First-principles data

1. Ga2Zn2LaBa [P-3m1]: rMS-RPBEl volume 26 Å³ per atom
2. beta-AuTi3: PET-OMAD-S (machine-learned potential) volume 16 Å³ per atom [observed: volume = 16.54 Å³/atom (diffraction)]
3. Ru2MoZr3 [P4/mmm]: PET-OMAD-S (machine-learned potential) bulk modulus B 167 GPa
4. LiNiRhTa [I-4m2]: r²SCAN+rVV10 volume 13 Å³ per atom
5. PtCo4Hf [F-43m]: HSE06 hybrid DFT enthalpy of formation -0.5 eV/atom
6. SnS2 (stannic sulfide) [Fd-3m], -3.6% strain along [001], no Poisson relaxation: DFT (PBEsol) lowest ω_opt(Γ) (< 0 if imaginary) 54.24 cm-1
7. La2OS2 [Ibam]: r²SCAN+D3(BJ) mean electronic dielectric constant ε∞ 5.838, mean long-wavelength refractive index 2.416
8. Ni4PdW [F-43m]: EAM (force field) volume 12 Å³ per atom